We ran DFT (PBEsol) on orthorhombic GaAlNP [Pmn2_1] and found that its GH is 56.58 GPa, its Young's modulus (Voigt–Reuss–Hill average) is 145.6 GPa, its Poisson's ratio (Voigt–Reuss–Hill average) is 0.287, its empirical Vickers hardness estimate is 8.543 GPa, its polycrystalline P-wave velocity is 6.983 km/s and its S-wave velocity of the polycrystalline material is 3.817 km/s.
When a neutral missing Sb atom (v_Sb) (next to 4 In) in trigonal In2GaSb3 [P3m1] (supercell of 24 atoms) is calculated with DFT (PBEsol) (remark: doubtful), the density of states within about 0.4 eV of the Fermi energy is 0.190 states/eV per atom.
When NbSi5C6 [P3m1] is calculated with GFN1-xTB (tight binding), the density of states within about 0.4 eV of the Fermi energy is 0.269 states/eV per atom.
We ran PBE+D4 on an atomically thin sheet of rhombohedral In2TeSe [R3m] (2 monolayers) and found that its conduction-band effective mass is 0.14 m₀.
When a Hf-on-Sc substitution (Hf_Sc) in B2 ScAl [Pm-3m] (1/16 substitution) is calculated with r2SCAN meta-GGA, the density of states within about 0.4 eV of the Fermi energy is 0.471 states/eV per atom.
We ran DFT (PBE) on orthorhombic platinum monosilicide [Pnma] and found that its cell length a is 5.665 Å, its lattice parameter b is 3.622 Å, its c is 6.015 Å, its ρ is 12.01 g/cm3, its mean nearest-neighbour (NN) spacing is 2.444 Å and its closest atom–atom distance is 2.444 Å. Experiment gives it a = 5.595, b = 3.603, c = 5.932 Å (diffraction, on the paper's own axes) and a density of 12.394 g/cm³ (MnP type, X-ray density).
When an atomically thin sheet of rhombohedral BiSbS3 [R3m] (2 monolayers) is calculated with PBE+D3(BJ), the mean nearest-neighbour (NN) spacing is 2.734 Å, the vertical height h between the lowest and highest atoms is 15.71 Å and the average spacing between neighboring layers is 9.143 Å.
We ran DFT-LDA on an atomically thin sheet of rhombohedral PbTiBr6 [R3] (4 monolayers) and found that its energy of cleavage is 0.20 J/m^2.
When a Ga-on-Hg substitution (Ga_Hg) (site 2 of 2) in tetragonal CdHg3Se4 [P-42m] (doped at 1 in 12, biaxially strained by -0.5% in the (001) plane) is calculated with DFT (PBEsol), the computed gap between the highest occupied and lowest unoccupied levels is 0.000 eV.
We ran DFT (PBEsol) on hexagonal strontium manganese trioxide (SrMnO3) [P6_3/mmc] (remark: not the ground state) and found that its ρ is 5.213 g/cm3, its mean nearest-neighbour (NN) spacing is 2.053 Å, its cell length a is 5.395 Å, its c is 4.817 Å and its average distance from Sr to its 12 nearest neighbors is 2.811 Å.
When an atomically thin sheet of rhombohedral BiSbBr6 [R3] (1-layer slab) is calculated with optB88-vdW, the ΔHf is -0.89 eV atom⁻¹.
When the (11-20) surface of BaMgC2O6 [R-3m] (10.1 Å film) is calculated with DFT (PBEsol), the surface energy per unit area is 0.81 J/m^2.